Calculated properties

Experimentally, LaSb (Fm-3m) has a volume of 34.35 Å³/atom (diffraction). When rock-salt LaSb (space group Fm-3m) is calculated with DFT-PBE, the cell volume per atom is 35 A^3/atom. When TaWC2 (space group #166) (+2.4% uniaxial strain parallel to [1-100]) is calculated with DFT-PBE, the cell volume per atom is 11 A^3/atom. We ran DFT (LDA) on SiGe (space group #160) and found that its cell volume per atom is 21 A^3/atom. We ran PBE+D3(BJ) on WMo2S6 (space group #8) and found that its cell volume per atom is 17 A^3/atom. We ran PET-OMAD-S (machine-learned potential) on Ru5CuAl6 (space group #65) (-3.6% uniaxial strain parallel to [001]) and found that its cell volume per atom is 13 A^3/atom. Measurements on ScAlO3 (Pnma) at ambient pressure find a volume of 9.30 Å³/atom (293 K, diffraction). When ScAlO3 (space group #161) (under 2 GPa) is calculated with rigid-ion Morse (force field), the cell volume per atom is 10 A^3/atom. When SnPb3Se4 (space group Cmmm) (+0.75% biaxial strain in the (001) plane) is calculated with GFN1-xTB (tight binding), the cell volume per atom is 25 A^3/atom. We ran MACE-MPA-0 (machine-learned potential) on YbTlSSe (space group #160) and found that its cell volume per atom is 26 A^3/atom. Measurements on unstrained InBi (P4/nmm) find a volume of 29.88 Å³/atom (diffraction). We ran PET-OMat-S (machine-learned potential) on InBi (space group #129) (-1.2% uniaxial strain parallel to [001]) and found that its cell volume per atom is 31 A^3/atom. We ran SevenNet-0 (machine-learned potential) on PbRuO3 (space group #140) and found that its cell volume per atom is 13 A^3/atom. When Na2TaNbO6 (space group R-3) is calculated with DFT-PBE, the cell volume per atom is 12 A^3/atom. When SiSn (space group #216) (-1% uniaxial strain parallel to [111]) is calculated with rSCAN, the cell volume per atom is 27 A^3/atom.